Simulation summary

Crystal	Symmetry	System	Method	Remark	Result	observed
monoclinic InGa2P2Sb	Cm	-	r2SCAN	-	mean distance from Ga to its 4 nearest neighbours 2.492 Å	-
monoclinic Ag2HgSiSTe3	Cm	-	rev-vdW-DF2	-	electron effective mass 0.12 electron masses	-
tetragonal Mg2YZn3	P4/mmm	-	LDA	-	volume 18 Å³ per atom	-
tetragonal TlCuS	P4/nmm	-	MS2	doubtful: it includes the strain energy of another functional's geometry	formation energy -0.2 eV per atom	formation enthalpy -88.31 kJ/mol (298 K, EMF of cells with a Cu+ solid electrolyte)
KCu4P3	R-3m	-	SCAN+rVV10	-	volume 17 Å³ per atom	-
CuIn2AsTe2	I-4m2	-	BEEF-vdW	-	formation energy -0.3 eV per atom	-
K2SrIn	P4/mmm	-	PBEsol	-	volume 48 Å³ per atom	-
LiAgGa2S4	I-42m	-	PET-OMAD-S+D3(BJ) (machine-learned potential)	-	volume 19 Å³ per atom	-
ZrSe2	C2/m	-	GFN1-xTB (tight binding)	-	volume 25 Å³ per atom	-
monoclinic Cd2Hg2SeS2Te	Pm	-	Stillinger-Weber (force field)	-	lowest optical phonon at the zone centre (negative if imaginary) 51.48 cm⁻¹	-
rhombohedral Ag6N2O6SeS	R3	-	r2SCAN	-	static dielectric constant 9	-
trigonal Mn2OSe	P3m1	under an applied pressure of 1 GPa	HSE06	-	volume 19 Å³ per atom	-
monoclinic SrPtAs2O8	C2/m	-	GW (G₀W₀@r2SCAN)	-	computed smallest direct gap 4.005 eV	-
tetragonal Y2HfNbSi2	P-4m2	-	PET-OMat-S (machine-learned potential)	without LO-TO splitting	highest zone-center phonon 274 cm⁻¹	-
Lu3HfPd4	Cm	+1.6% uniaxial strain along [001]	r2SCAN	without LO-TO splitting	highest zone-center phonon 161 cm⁻¹	-
orthorhombic MgCd3SeTeS2	Amm2	-	PBEsol	-	bulk modulus 51 GPa	-